Benchmark for CePd2Ga2 (P4/nmm)

Lattice constant a
- calculated, DFT-PBEsol: 4.194 Å
- measured: 4.425 Å (polycrystal, 295 K, powder XRD)

Lattice constant c
- calculated, DFT-PBEsol: 10.44 Å
- measured: 9.845 Å (polycrystal, 295 K, powder XRD)